Calculated properties

compound & symmetry & system & method & computed energy band gap [eV] & measured \\
\hline
triclinic Ge$_{2}$O$_{8}$SiSn & P$\bar{1}$ & +0.5% biaxial strain in the (001) plane & HSE06@PBE & 3.70 & - \\
magnetite (triiron tetraoxide) & - & at 8 GPa & DFT-r2SCAN & 0.00 & - \\
monoclinic ordered Mg$_{0.5}$Zn$_{0.5}$Cl$_{2}$ & C2/m & - & HSE06@PBE & 5.86 & - \\
trigonal ordered WS$_{1.75}$Se$_{0.25}$ & P3m1 & at 0.5 GPa & GFN1-xTB (tight binding) & 1.26 & - \\
orthorhombic Al$_{2}$As$_{2}$BiIn$_{2}$Sb & Pmm2 & -3% uniaxial strain along [010] & WC & 0.00 & - \\
orthorhombic Ag$_{2}$BaSe$_{4}$Ti & I222 & -3% biaxial strain in the (010) plane & DFT-HSE06 & 0.79 & - \\
cubic Cl$_{6}$CsKSn & F$\bar{4}$3m & -2.4% uniaxial strain along [001] & HSE06@PBE & 3.81 & - \\
HfSe$_{4}$V & - & sheet, +4% biaxial strain in its plane & DFT (LDA) & 0.00 & - \\
cubic Li$_{2}$Sn & Fm$\bar{3}$m & - & optB86b-vdW & 0.00 & - \\
trigonal InN$_{3}$Sc$_{2}$ & P$\bar{3}$m1 & - & GW (G₀W₀@PBE) & 2.02 & - \\
monoclinic yttrium orthoniobate & P2$_{1}$ & -1.6% biaxial strain in the (100) plane & DFT-PBE & 2.52 & unstrained YNbO4 (C2/c): band gap = 4.4 eV (transmittance) \\
cubic caesium manganese fluoride & Pm$\bar{3}$m & on the lattice of CsTiF3 & DFT-r2SCAN & 2.98 & - \\
hexagonal As$_{2}$Re$_{3}$S$_{3}$ & P$\bar{6}$2m & - & DFT-PBE & 0.00 & - \\
trigonal Cu$_{2}$MgS$_{4}$Si & P$\bar{3}$m1 & - & DFT-r2SCAN & 0.00 & Cu2MgS4Si (Pmn21): band gap = 3.2 eV (powder, UV/Vis/NIR diffuse reflectance) \\
rhombohedral sodium lutetium sulfide & R$\bar{3}$m & +3.6% shear strain between [1-100] and [11-20] & DFT-PBE & 2.22 & - \\
Li2HfWO6 & R3 & +3.6% uniaxial strain along [0001] & GLLB-SC & 5.08 & - \\